DFT results

| formula | space group | theory | electron effective mass in the ab plane [m₀] | me*[001] [m₀] | experiment |
|---|---|---|---|---|---|
| Bi2S3 | R-3c, No. 167 | r2SCAN+rVV10 | 0.31 | 0.33 | Bi2S3 (Pnma): electron mass 0.76 m_e (polycrystal, 3.4e+19 carriers per cm³, 295 K) |